Simulation summary

DFT-r2SCAN run on barium germanate (P212121, no. 19) finished: band gap's slope at 300 K (by vibrations at a fixed lattice) = -1.44 meV/K, band gap's zero point shift (by vibrations at a fixed lattice) = -561 meV, band gap's shift at 300 K (by vibrations at a fixed lattice) = -843 meV
DFT-r2SCAN run on Ag2SnGeS4 (Pmn21) finished: band gap's slope at 300 K (by vibrations at a fixed lattice) = -0.88 meV/K, band gap's zero point shift (by vibrations at a fixed lattice) = -133 meV, band gap's shift at 300 K (by vibrations at a fixed lattice) = -330 meV
DFT-r2SCAN run on enargite-type copper thiophosphate finished: band gap's slope at 300 K (by vibrations at a fixed lattice) = -0.43 meV/K, band gap's zero point shift (by vibrations at a fixed lattice) = -110 meV, band gap's shift at 300 K (by vibrations at a fixed lattice) = -183 meV
DFT-r2SCAN run on trirutile zinc tantalate finished: band gap's slope at 300 K (by vibrations at a fixed lattice) = -0.42 meV/K, band gap's zero point shift (by vibrations at a fixed lattice) = -471 meV, band gap's shift at 300 K (by vibrations at a fixed lattice) = -510 meV
DFT-r2SCAN run on zinc metatitanate (Cmc21, no. 36) finished: band gap's slope at 300 K (by thermal expansion) = -0.19 meV/K, band gap's zero point shift (by thermal expansion) = -15 meV, band gap's shift at 300 K (by thermal expansion) = -60 meV
DFT-r2SCAN run on kesterite CZTS finished: band gap's slope at 300 K (by thermal expansion) = -0.08 meV/K, band gap's zero point shift (by thermal expansion) = -20 meV, band gap's shift at 300 K (by thermal expansion) = -32 meV
DFT-r2SCAN run on AuP (Imma) finished: band gap's slope at 300 K (by vibrations at a fixed lattice) = -0.53 meV/K, band gap's zero point shift (by vibrations at a fixed lattice) = -55 meV, band gap's shift at 300 K (by vibrations at a fixed lattice) = -180 meV
DFT-r2SCAN run on tetragonal praseodymium orthovanadate (I41/amd, no. 141) (remark: 4f levels left out) finished: band gap's slope at 300 K (by vibrations at a fixed lattice) = -0.64 meV/K, band gap's zero point shift (by vibrations at a fixed lattice) = -465 meV, band gap's shift at 300 K (by vibrations at a fixed lattice) = -577 meV
DFT-r2SCAN run on Ag2CdZn3Ga2S8 (P1, no. 1) finished: band gap's slope at 300 K = -0.42 meV/K, band gap's zero point shift = -118 meV, band gap's shift at 300 K = -195 meV, band gap's change from 0 to 300 K = -77 meV, mean electronic permittivity = 5.70
DFT-r2SCAN run on Mg2SnSiP4 (I-4, no. 82) finished: band gap's slope at 300 K (by vibrations at a fixed lattice) = -0.44 meV/K, band gap's zero point shift (by vibrations at a fixed lattice) = -92 meV, band gap's shift at 300 K (by vibrations at a fixed lattice) = -179 meV
DFT-r2SCAN run on zinc blende aluminum antimonide finished: band gap's slope at 300 K = -0.36 meV/K, band gap's zero point shift = -49 meV, band gap's shift at 300 K = -128 meV, band gap's change from 0 to 300 K = -79 meV, mean electronic permittivity = 10.20 [measured: electronic permittivity 10.24]
DFT-r2SCAN run on α-Ga2O3 (R-3c) finished: band gap's slope at 300 K (by thermal expansion) = -0.24 meV/K, band gap's zero point shift (by thermal expansion) = -88 meV, band gap's shift at 300 K (by thermal expansion) = -127 meV
DFT-r2SCAN run on BaCuScTe3 (Cmcm) finished: band gap's slope at 300 K (by vibrations at a fixed lattice) = -0.06 meV/K, band gap's zero point shift (by vibrations at a fixed lattice) = -41 meV, band gap's shift at 300 K (by vibrations at a fixed lattice) = -50 meV
DFT-r2SCAN run on GaAl3N4 (Cm, no. 8) finished: band gap's slope at 300 K (by thermal expansion) = -0.09 meV/K, band gap's zero point shift (by thermal expansion) = -69 meV, band gap's shift at 300 K (by thermal expansion) = -79 meV
DFT-r2SCAN run on Cs3NiF7 (P4/mbm) (remark: The zero-point shift is larger than 1.5 eV, far beyond any that we have tested, so it's doubtful; By 300 K the gap moves by over half of itself, which is too much for a theory of second order) finished: band gap's slope at 300 K (by vibrations at a fixed lattice) = -2.01 meV/K, band gap's zero point shift (by vibrations at a fixed lattice) = -1547 meV, band gap's shift at 300 K (by vibrations at a fixed lattice) = -2025 meV
DFT-r2SCAN run on MgZn2N2 (P-3m1, no. 164) finished: band gap's slope at 300 K = -0.47 meV/K, band gap's zero point shift = -199 meV, band gap's shift at 300 K = -279 meV, band gap's change from 0 to 300 K = -80 meV, mean electronic permittivity = 7.20
DFT-r2SCAN run on 2-manganese tetraphosphide finished: band gap's slope at 300 K = -0.24 meV/K, band gap's zero point shift = -83 meV, band gap's shift at 300 K = -120 meV, band gap's change from 0 to 300 K = -37 meV, mean electronic permittivity = 16.80
DFT-r2SCAN run on wurtzite gallium arsenide finished: band gap's slope at 300 K (by vibrations at a fixed lattice) = -0.23 meV/K, band gap's zero point shift (by vibrations at a fixed lattice) = -31 meV, band gap's shift at 300 K (by vibrations at a fixed lattice) = -83 meV
DFT-r2SCAN run on hafnium germanate (I41/a, no. 88) finished: band gap's slope at 300 K (by thermal expansion) = -0.09 meV/K, band gap's zero point shift (by thermal expansion) = -42 meV, band gap's shift at 300 K (by thermal expansion) = -56 meV
DFT-r2SCAN run on BaSr2PbF8 (I4/mmm) finished: band gap's slope at 300 K (by thermal expansion) = 0.00 meV/K, band gap's zero point shift (by thermal expansion) = 4 meV, band gap's shift at 300 K (by thermal expansion) = 5 meV
DFT-r2SCAN run on wurtz-stannite AgCd2GaS4 finished: band gap's slope at 300 K = -0.40 meV/K, band gap's zero point shift = -108 meV, band gap's shift at 300 K = -183 meV, band gap's change from 0 to 300 K = -75 meV, mean electronic permittivity = 5.70
DFT-r2SCAN run on La3AgSnSe7 (P63, no. 173) finished: band gap's slope at 300 K (by vibrations at a fixed lattice) = -0.74 meV/K, band gap's zero point shift (by vibrations at a fixed lattice) = -114 meV, band gap's shift at 300 K (by vibrations at a fixed lattice) = -275 meV
DFT-r2SCAN run on zinc-blende CdTe (F-43m) finished: band gap's slope at 300 K (by vibrations at a fixed lattice) = -0.33 meV/K, band gap's zero point shift (by vibrations at a fixed lattice) = -34 meV, band gap's shift at 300 K (by vibrations at a fixed lattice) = -118 meV
DFT-r2SCAN run on YCuSnS3 (P21/m, no. 11) finished: band gap's slope at 300 K (by thermal expansion) = -0.02 meV/K, band gap's zero point shift (by thermal expansion) = -1 meV, band gap's shift at 300 K (by thermal expansion) = -5 meV